Simulation summary

Calculations on Al2SiS in I-42d (-1% uniaxial strain along [100]) with HSE06 yield a calculated band gap of 1.74 eV.

Calculations on trigonal LiLaSe₂ in P-3m1 with WC yield a formation energy of -1.69 eV/atom.

Calculations on Li6PO5Cl in F-43m with DSH yield a calculated smallest direct gap of 9.435 eV.

Calculations on CsLi2AsBr6 in R-3 with GAM (remark: doubtful: it includes the strain energy of another functional's geometry) yield a formation energy of -1.16 eV/atom.

With PBEsol, we obtain for orthorhombic La₂CuAuZn₄SnGe in Amm2 a formation energy of -0.51 eV/atom.

With PBEsol, we obtain for triclinic TiAgF₆ in P-1 (under biaxial strain of +1.5% in the (001) plane, other dimensions fixed) a net magnetic moment of 0.12 μB/atom.

When N2 (Pa-3) is measured, the optical gap is 8.5 eV (film, 6 K, VUV absorption). Calculations on monoclinic nitrogen in C2/c (at 4 GPa) with PBEsol+D3(BJ) yield a calculated band gap of 6.16 eV.

Calculations on monoclinic CaSn₂ in P2₁/m with HSE06 yield a volume of 27.7 Å³/atom.

In experiments on MoAs2 (C2/m) at ambient pressure, the band gap is 0 eV (a metal, no gap). Calculations on monoclinic molybdenum diarsenide in C2/m (at 20 GPa) with HSE06 yield a calculated band gap of 0.00 eV.

Calculations on tetragonal In₂CuO₄ in P4/ncc with r²SCAN+D3(BJ)-ATM (remark: not the ground state; doubtful: it includes the strain energy of another functional's geometry) yield a formation energy of -1.49 eV/atom.

With HSE06, we obtain for rhombohedral ordered Ga₀.₄Al₀.₂In₀.₄Sb in R3m a calculated smallest direct gap of 0.472 eV.

Calculations on cubic ScIr₂Ga in Fm-3m (under biaxial strain of +1% in the (110) plane) with HSE06 (remark: without LO-TO splitting) yield a highest zone-center phonon frequency of 299 cm-1.

Calculations on trigonal BeZn₂Se₃ in P3m1 with PBEsol yield a formation energy of -0.68 eV/atom.

Calculations on La2InFeO6 in R-3 (on the lattice of La2GaFeO6) with optB86b-vdW yield a net magnetic moment of 0.10 μB/atom.

Calculations on Sn2Pb3S2Te3 in Cm with PET-MAD-S 1.6 (machine-learned potential) (remark: without LO-TO splitting) yield a highest zone-center phonon frequency of 220 cm-1.

With PET-OMAD-S (machine-learned potential), we obtain for monoclinic ordered Na₀.₅Li₀.₅KS in C2 a formation energy of -0.99 eV/atom.

With r2SCAN, we obtain for rhombohedral RbK₄AuAs₂ in R-3m (with the lattice vectors of RbK₄AuSb₂) (remark: without LO-TO splitting) a highest zone-center phonon frequency of 170 cm-1.

With PBEsol, we obtain for trigonal CsRbLiInH₆ in P3m1 a calculated smallest direct gap of 1.606 eV.

Calculations on monoclinic Pt₅Cd in C2/m (with the lattice vectors of Pt₅Zn) with HSE06 yield a calculated band gap of 0.00 eV.

With r2SCAN, we obtain for orthorhombic AgBiOTe in Cmme (at 1.5 GPa) a calculated smallest direct gap of 0.966 eV.

Calculations on Nb2CdC in P63/mmc with r2SCAN yield a resistivity from phonons at 300 K (in the basal plane) of 55.11 μΩ cm, a resistivity from phonons at 300 K (along c) of 42.87 μΩ cm, an electron-phonon coupling constant λ of 0.332 and an electrons' mean free path at 300 K of 5.936 nm.

With BEEF-vdW, we obtain for rhombohedral FrKI₂ in R-3m (under biaxial strain of -3% in the (0001) plane) an energy relative to the unstrained cell of 4.172 meV/atom and a mean in-plane stress, positive in tension of -0.396 GPa.

With HSE06, we obtain for trigonal CaSn₂S₃ in P-3m1 a calculated smallest direct gap of 0.892 eV.

Calculations on orthorhombic Lu₃ScS₃O₄ in Amm2 with optB86b-vdW yield a mean electron effective mass of 0.32 m_e.

Calculations on tetragonal Ca₂PtAuN in P4/mmm with HSE06 yield a bulk modulus of 81 GPa.

Calculations on monoclinic ZrSe₂Br₂ in C2/m with HSE06+D3 yield a volume of 28.4 Å³/atom.

With r2SCAN, we obtain for orthorhombic Zn₂SbTe in Amm2 a calculated band gap of 0.00 eV.

With r2SCAN, we obtain for tetragonal ZnMoPt₆ in P4/mmm a density of states within about 0.2 eV of the Fermi level of 0.641 states/eV per atom.

Calculations on InAl4N2P3 in R3m (+1% biaxial strain in the (10-10) plane) with r2SCAN yield a lowest optical phonon at the zone centre (negative if imaginary) of 61.48 cm⁻¹.

With PBEsol, we obtain for WMo in P21/m a density of states within about 0.4 eV of the Fermi level of 0.571 states/eV per atom.

With rVV10, we obtain for In2Si4O11 in P-1 a mean electron effective mass of 0.55 m_e.

Calculations on Ni6SnSb in P-6m2 with HSE12 yield a volume of 12.3 Å³/atom.